Simulation summary

r2SCAN predicts that ReB3 (P-6m2) has a ΔHf of -0.30 eV/atom.
r2SCAN gives LaCuZnAs2 (11-20) (P3m1) a γ_surf of 0.78 J m⁻².
r2SCAN gives the (11-20) surface of Co2PtAl3 (P-3m1) a γ_surf of 1.84 J m⁻².
r²SCAN+rVV10 predicts that Tl2SrTiSe4 (P21212) has a ΔHf of -1.22 eV/atom.
r2SCAN gives Cu64O (Amm2) a spectral width of the hyperbolic region of 0.00 eV, a C* (CIE L*C*h) of 8, a CIELAB L* of 85, an a* value of 0.00, a CIELAB yellow-blue coordinate b* of 8 and a smallest principal plasma frequency ħω_p of 4.36 eV.
r²SCAN+U, with HSE06's ε∞ predicts that Gd2CuTiO6 (Pmc21) has an εs of 16.4.
r2SCAN gives CsTe2O6 (R-3m) a theoretical VBM–CBM gap of 1.02 eV. Measurements on it find a band gap of 1.36 eV (powder, diffuse reflectance).
r²SCAN+U gives tetragonal Sr2MgMoO6 a total magnetic moment per atom of 0.00 μB per atom.
r2SCAN gives Hf4TeS (P63/mmc) a total magnetic moment per atom of 0.00 μB per atom.
r2SCAN predicts that Y4Rh3 (R-3m) has a total magnetic moment per atom of 0.00 μB per atom.
the Bethe-Salpeter equation (on r²SCAN's bands) gives Si(SeO3)2 (P42/m) an Eb^BSE (lowest singlet exciton) of 2.498 eV, an E(first bright exciton) − E(S1) of 0.000 meV, an energy difference ΔE between the first non-dark singlet state and the lowest singlet state of 0.000 meV, a total oscillator strength of the first bright excitonic transition of 0.48 per nm³, a lowest bright exciton oscillator strength for optimally polarised light of 1.4 per nm³ and a singlet–triplet exchange splitting of the lowest exciton of 647.0 meV.
r²SCAN+rVV10 gives SrCa2PbTe4 (100) (P4/mmm) a γ_surf of 0.41 J m⁻².
r2SCAN gives BaPbTiNbO6 (F-43m) (remark: with spin-orbit coupling) an energy above the convex hull of competing phases of 92 meV atom⁻¹.
r2SCAN predicts that Zn6ScHfN6 (P-3m1) has a G of 80 GPa and a modulus of elasticity of 208 GPa.
r²SCAN+rVV10 gives LuBe2(BO3)2(OH) (C2) a density ρ of 4.31 g/cc and a cohesive energy of 6.46 eV/atom.
r2SCAN gives Li2Zn2InGaP4 (P3m1) an aa component of the lattice thermal conductivity tensor at 300 K (BTE with r2SCAN force constants) of 3.97 W/(m K), a b-axis lattice thermal conductivity at 300 K from the Boltzmann transport equation with r2SCAN of 3.97 W/(m K), a c-axis phonon thermal conductivity κph at T = 300 K (Boltzmann transport equation, r²SCAN meta-GGA) of 2.16 W/(m K), a phonon mean free path at which the normalized cumulative κL reaches 0.5 (BTE with r2SCAN, T = 300 K) of 51.8 nm, a mean κ_lat at 300 K with no phonon–isotope scattering (r2SCAN phonon BTE) of 3.40 W/(m K) and a 4ph scattering rate Γ_4ph normalised by the total rate for heat-carrying modes at 300 K (BTE with r2SCAN force constants) of 16.2 %.